DFT results

C10H8Br2F2Sb2Pt [P-1, No. 2] ((100) plane strained biaxially by +2%) was studied in r2SCAN meta-GGA, where its theoretical bandgap equals 0.6 eV.

CuGeF4 [C2/c, No. 15] was studied in HSE06 hybrid DFT, where its theoretical bandgap equals 3.3 eV.

Within DFT-LDA, TiRh4Zn2Ge [P4/mmm, No. 123] ((001) plane strained biaxially by -2%) is found to have a theoretical bandgap of 0.0 eV.

Within mBEEF, Sr2CuH6 [P-3m1, No. 164] is found to have a theoretical bandgap of 0.0 eV.

Within HSE06 hybrid DFT, In4GaAs4Sb [R3m, No. 160] is found to have a theoretical bandgap of 0.3 eV.

MgScRhPt [P42/mmc, No. 131] was studied in HSE12s, where its theoretical bandgap equals 0.0 eV.

Within HSE06 hybrid DFT, Ba2Lu2S5 [Ima2, No. 46] is found to have a theoretical bandgap of 3.0 eV.

Experiment gives BaZrN2 (P4/nmm) a band gap of 1.97 eV (polycrystal, optical absorption edge). BaZrN2 [I-42d, No. 122] was studied in r2SCANh, where its theoretical bandgap equals 3.3 eV.

Within MS0, Hf3Ru2Ni [I4/mmm, No. 139] (I4/mmm-ordered, unlike-pair fraction 56%) is found to have a theoretical bandgap of 0.0 eV.

Within r2SCAN+D4, GaAl4B3As8 [Cm, No. 8] is found to have a theoretical bandgap of 0.8 eV.

SnCl2F [I4/mmm, No. 139] (at 4 GPa) was studied in r2SCAN meta-GGA, where its theoretical bandgap equals 1.0 eV.

Within r2SCAN meta-GGA, FePd3Ni12 [P4/mmm] is found to have a theoretical bandgap of 0.0 eV.

LuCu2Si [Cmcm, No. 63] ((100) plane strained biaxially by +2%) was studied in DFT (PBEsol), where its theoretical bandgap equals 0.0 eV.

Within r2SCAN meta-GGA, Ru2PdNi3GeSi2 [Ama2, No. 40] is found to have a theoretical bandgap of 0.0 eV.

Within DD-PBE0, ScAg3As2O8 [C2/m, No. 12] is found to have a theoretical bandgap of 3.1 eV.

BeIn2SiN4 [I-42m, No. 121] was studied in HSE06 hybrid DFT, where its theoretical bandgap equals 2.6 eV.

LaScAl2O6 [P4/mmm] (+2.25% shear strain between [100] and [001]) was studied in AM05, where its theoretical bandgap equals 2.0 eV.

Within r2SCAN meta-GGA, NaAuTeSe2 [C2/c] is found to have a theoretical bandgap of 1.2 eV.

In experiments on TiOCl (Pmmn), the band gap is 1.8 eV. Within DFT-LDA, TiOCl [Pmmn, No. 59] is found to have a theoretical bandgap of 0.0 eV.

Within GW (G0W0 from r2SCAN), Ca3Y2MoO9 [P-3m1, No. 164] is found to have a theoretical bandgap of 3.7 eV.

Co2AgCu3 [P4/mmm, No. 123] (at the lattice parameters of Pt2AgCu3) was studied in PBEsol+DMFT, where its theoretical bandgap equals 0.0 eV.

Pb5Ge4Si7 [Pm, No. 6] (at the lattice parameters of Sn5Ge4Si7) was studied in HSE06 hybrid DFT, where its theoretical bandgap equals 0.0 eV.

Within HSE06+D3(BJ), Te3As4 [R-3m, No. 166] ((0001) plane strained biaxially by -2.4%) is found to have a theoretical bandgap of 0.0 eV.

GaAlBP3 [Imm2, No. 44] was studied in HSE06 hybrid DFT, where its theoretical bandgap equals 1.5 eV.

Tl2ZnF4 [I4/mmm, No. 139] ((001) plane strained biaxially by -1%) was studied in DFT (PBEsol), where its theoretical bandgap equals 3.4 eV.

Au7In2Ga2 [C2/m, No. 12] was studied in HSE06 hybrid DFT, where its theoretical bandgap equals 0.0 eV.

Cs2La2TeSe3 [P3m1, No. 156] (+3% (11-20) biaxial strain, out-of-plane dimension fixed) was studied in r2SCAN meta-GGA, where its theoretical bandgap equals 2.0 eV.

Within HSE06 hybrid DFT, Zr2InTe4 [P2/m, No. 10] is found to have a theoretical bandgap of 0.0 eV.

Ta4Fe3 [P6/mmm, No. 191] was studied in HSE06 hybrid DFT, where its theoretical bandgap equals 0.0 eV.

Ti2CoZn [P4/mmm, No. 123] was studied in r2SCAN meta-GGA, where its theoretical bandgap equals 0.0 eV.

C3H3P7S3 [P-1, No. 2] was studied in r2SCAN+rVV10, where its theoretical bandgap equals 0.0 eV.

CuCd2GaS4 [I-42m, No. 121] was studied in PBEsol0, where its theoretical bandgap equals 2.5 eV.